r2SCAN predicts that Ca2Nb2O7 (P-31m) has a total magnetic moment per atom of 0.00 Bohr magnetons per atom.

r2SCAN gives beta-Mg2Si a r2SCAN high-frequency relative permittivity of 12.77. Measurements on it find an electronic permittivity of 13.3.

r2SCAN+rVV10 gives Mo2NaO8Y (I-4) an electron effective mass for density of states calculations of 4.53 m₀, a hole DOS mass of 6.93 m₀, a minimum CB to CB+1 separation ΔE_min around the CBM of 0.34 eV, a lightest principal electron mass of 1.79 m₀, an electron effective mass in the heaviest direction of 49.88 m₀ and an abs(E_c↑ − E_c↓) of 0.00 eV.

a photodiode's simulation (drift-diffusion, with HSE06's gap and carriers and r2SCAN+rVV10's spectrum) predicts that Au2BaGeS4 (I222) has a bandwidth × quantum efficiency of 0.00 GHz and a quantum efficiency under 850 nm illumination of 0.00 %.

r2SCAN predicts that Au5Sr2Zn5 (Cmmm) has a calculated E_g of 0.00 eV.

r2SCAN predicts that n = 3 Ruddlesden–Popper O10Sr4Ti3 has a r2SCAN high-frequency relative permittivity of 5.09. As measured, it has an electronic permittivity of 4.7 (powder, infrared reflectivity fit).

r2SCAN gives Ca6O8Zr (Fm-3m) a r2SCAN phonon thermal conductivity in the a direction at 300 K from Boltzmann transport theory of 7.49 W/m·K, a phonon thermal conductivity along b at 300 K from r²SCAN Boltzmann transport calculations of 7.49 W/m·K, a lattice thermal conductivity along the c axis at 300 K (BTE, r2SCAN) of 7.49 W/m·K, a phonon mean free path at 50% cumulative lattice thermal conductivity at 300 K (BTE, r2SCAN) of 63.7 nm, a r2SCAN-BTE orientationally averaged lattice thermal conductivity at 300 K in the isotopically pure limit of 7.57 W/m·K and a Γ_4ph/Γ_total of heat-carrying phonons at 300 K (r2SCAN, BTE) of 4.2 %.

HSE06, intrinsic part, bands filled at 300 K gives CaBi2 (C2/m) a spin Hall conductivity (HSE06) of 342 ħ/e S/cm and a σ_SH (HSE06, spin ∥ spin current) of 246 ħ/e S/cm.

r2SCAN+rVV10 gives a Ga2O5Ti(011) slab (Cmcm) (remark: may be polar) a surface energy per unit area of 1.63 J/m^2.

r2SCAN+U, with HSE06's ε∞ gives Al3CrO6 (R3) a maximum thickness-extensional electromechanical coupling k_t² of 0.7 %, a maximum piezoelectric voltage constant g_33 of 16.7 mV m/N, a largest ratio of the squared effective piezoelectric coefficient e31,f to the absolute permittivity of 1.0 GPa and a maximum thickness-shear mode (TSM) coupling k² of 1.0 %.

r2SCAN+rVV10 predicts that Y5TeSe4 (C2/m) has an a-axis plasma energy ħω_p of 3.93 eV, an ω_p (E ∥ b) of 4.63 eV, an intraband plasma frequency for c-axis polarisation of 4.08 eV and a plasma frequency maximized over polarization directions of 4.67 eV.

r2SCAN predicts that CuSbTe (Pmn21) has a bulk modulus of 63 GPa.

r2SCAN gives Bi2Ir (P21/c) a total magnetic moment per atom of 0.00 Bohr magnetons per atom.

r2SCAN gives half-Heusler BiCuMg an E_form of -0.15 eV per atom.

r2SCAN predicts that GeMn2Ni5 (Pbam) has an intermediate principal plasma energy normalized to the largest of 0.89, a planar-surface α_s of 39 %, a daylight transmittance at a film thickness of 10 nm of 20 %, a plasmonic figure of merit −ε′/ε″ at 633 nm of 0.14, a R(633 nm) of 60 % and a variation of reflectance R with polarisation at 633 nm of 5 points.

r2SCAN predicts that Y2Mn5Co12 (R3m) has a largest local moment of 3.52 μ_B, a magnetization of 1.67 T, a magnitude of the spin polarization at the Fermi level of 52 % and a magnetic energy difference ΔE = E_other − E_FM (lowest-energy other order) of 11 meV per magnetic atom.